compound, space group, system, functional, remark, result, expt.
cubic SnTe3O8, Ia-3, -, HSEsol, -, ΔH_f -1.22 eV per atom, "formation enthalpy -1613.7 kJ/mol (cubic, 296 K, Knudsen effusion mass spectrometry)"
hexagonal Th3Ca2BAs3, P63/mcm, -, DFT-r2SCAN, -, average volume per atom 24.4 Å³ per atom, -
tetragonal ZnHgRbF6, P42/mmc, -, DFT-r2SCAN, -, net magnetic moment μ 0.00 μB per atom, -
trigonal AuCuAgY3Te6, P3, temperature: 300, DFT-r2SCAN, -, lattice thermal conductivity along [001] at room temperature obtained by solving the BTE with r2SCAN force constants 0.46 W/m-K, -
hexagonal Ta7Cu3O19, P63/m, -, r²SCANh, -, electronic part of the relative permittivity (ε_el) 5.51; lowest optical phonon frequency at Γ 39 cm⁻¹; maximum zone-center phonon frequency with LO-TO splitting 1016 cm⁻¹, -
tetragonal vanadium dioxide, I4/m, "double counting: following, bands: r2scan, kelvin: 600, wavelength: 633", "r²SCAN+DMFT at 600 K with no U on the anions, paramagnetic, from the conductivity under 0.5 eV", "as a metal, which may be false", "ħω_p (DMFT, σ(ω) integrated from 0 to 0.5 eV) 1.32 eV", -
Sr4HgMn2O9, P321, -, r²SCAN+U, -, net magnetic moment μ 0.00 μB per atom, -
rhombohedral Ti2BiAgO6, R3, -, optB86b-vdW, -, crystal density 7.08 g cm⁻³; E_compound − E_competing phases 54 meV/atom, -
tetragonal PtTa2Se2, I4/mmm, -, "r²SCAN, intrinsic part, bands filled at 300 K", -, spin Hall conductivity (r2SCAN) -128 ħ/e S/cm; SHC for spin along the spin-current direction (r2SCAN) 38 ħ/e S/cm, -
In3Sn3RuSi2AsO8, R3m, -, r²SCANh, -, net magnetic moment μ 0.00 μB per atom, -
tetragonal MgSrPF, P4/nmm, -, "r²SCAN with the gap of HSE06, with independent particles", -, "k (film, λ = 248 nm) 1.99; film refractive index at 248 nm 2.87", -
cubic HgMg3S4, P-43m, -, DFT-HSE06, -, net magnetic moment μ 0.00 μB per atom, -
trigonal BiNi2Zr2KSb2, P3m1, -, "r²SCAN, from the elastic constants", -, compressional wave speed in the polycrystal 3.88 km s⁻¹; transverse elastic wave velocity v_t of the polycrystalline material 2.23 km s⁻¹; Debye temperature θ_D calculated from elastic constants 250 K, -
tetragonal AlMoP, P4/nmm, -, DFT-r2SCAN, -, bulk elastic modulus 184 GPa, -
orthorhombic gallium(III) sulfide, Imm2, -, r²SCAN+rVV10, -, net magnetic moment μ 0.00 μB per atom, -
trigonal Ce2CH2, P-3m1, -, r²SCAN+D4, -, crystal density 6.37 g cm⁻³; total density of states (TDOS) at E_F 0.788 per eV per atom, -
orthorhombic Bi2Sr2O7, Imma, -, DFT-r2SCAN, -, ΔH_f -1.88 eV per atom, -
magnesium scandium sulfide thiospinel, -, -, r²SCAN+rVV10, -, average volume per atom 21.4 Å³ per atom, volume 21.43 Å³/atom (diffraction)
tetragonal NiTcSc2 (103), P4/mmm, -, DFT-r2SCAN, -, work function φ 3.65 eV, -
monoclinic TiSc3N3, Cm, -, DFT-r2SCAN, -, ΔH_f -1.81 eV per atom, -
tetragonal ZnPd4IrGe, P4/mmm, -, DFT-r2SCAN, -, average volume per atom 15.3 Å³ per atom, -
triclinic Mn5Zn6Ge3N14, P1, -, DFT-r2SCAN, the magnetic order is undecided, maximum magnetic moment on an individual atom 3.68 μ_B; μ_0M_s 0.00 T, -
orthorhombic NbZrO3N, Pca21, -, DFT-HSE06, -, static dielectric constant ε_0 31.4, -
hexagonal titanium dichloride (0001), P63/mmc, -, r²SCAN+rVV10, -, ionization energy 4.46 eV, -